Calculated properties

| Formula | Space group | Case | experiment | Method | Result |
|---|---|---|---|---|---|
| BiLaNa<sub>2</sub>TeS<sub>3</sub> | Pm | -0.5% uniaxial strain along [001] | - | DFT (LDA) | theoretical lowest direct band-gap energy E<sub>dir</sub> 1.867 eV |
| NaTaSe2 | P-6m2 | - | - | hybrid DFT (HSE06) | theoretical lowest direct band-gap energy E<sub>dir</sub> 1.673 eV |
| beta-TeO<sub>3</sub> | - | -1.2% biaxial strain in the (0001) plane | - | hybrid DFT (HSE06) | theoretical lowest direct band-gap energy E<sub>dir</sub> 2.987 eV |
| calcium magnesium antimonide CaMg<sub>2</sub>Sb<sub>2</sub> | P-3m1 | - | - | HSE06@PBE | theoretical lowest direct band-gap energy E<sub>dir</sub> 1.985 eV |
| In2AlPSb2 | Cm | at 2 GPa | - | hybrid DFT (HSE06) | theoretical lowest direct band-gap energy E<sub>dir</sub> 1.122 eV |
| Na2Bi2O2SSe | P4mm | +1.5% uniaxial strain along [001], other dimensions held | - | r2SCAN+D4 | theoretical lowest direct band-gap energy E<sub>dir</sub> 1.715 eV |
| zinc tungsten nitride ZnWN<sub>2</sub> | P6<sub>3</sub>/mmc | -0.75% biaxial strain in the (10-10) plane | - | DFT (LDA) | theoretical lowest direct band-gap energy E<sub>dir</sub> 1.596 eV |
| Ca<sub>2</sub>SrBaSb<sub>2</sub>O | I4mm | -1.2% biaxial strain in the (001) plane | - | PBEsol0 | theoretical lowest direct band-gap energy E<sub>dir</sub> 1.759 eV; E(ε) − E(0) 2.921 meV atom⁻¹; mean in-plane normal stress in the tension-positive convention -1.408 GPa |
| CdZnSe2 | P-4m2 | -2% biaxial strain in the (001) plane | unstrained CdZnSe2 (alloy, F-43m): band gap = 2.1 eV (experimental value quoted from Adachi's 2009 compilation) | r2SCAN0 | theoretical lowest direct band-gap energy E<sub>dir</sub> 2.748 eV |
| PtRbO<sub>6</sub>Cl | P312 | +0.5% uniaxial strain along [0001] | - | r2SCAN0+SOC | theoretical lowest direct band-gap energy E<sub>dir</sub> 4.381 eV |
| strontium gallium indium sulfide SrGaInS<sub>4</sub> | P4/nbm | - | - | r2SCAN0 | theoretical lowest direct band-gap energy E<sub>dir</sub> 4.845 eV |
| Ba2SeH2 | P-3m1 | at 8 GPa | - | hybrid DFT (HSE06) | theoretical lowest direct band-gap energy E<sub>dir</sub> 2.861 eV |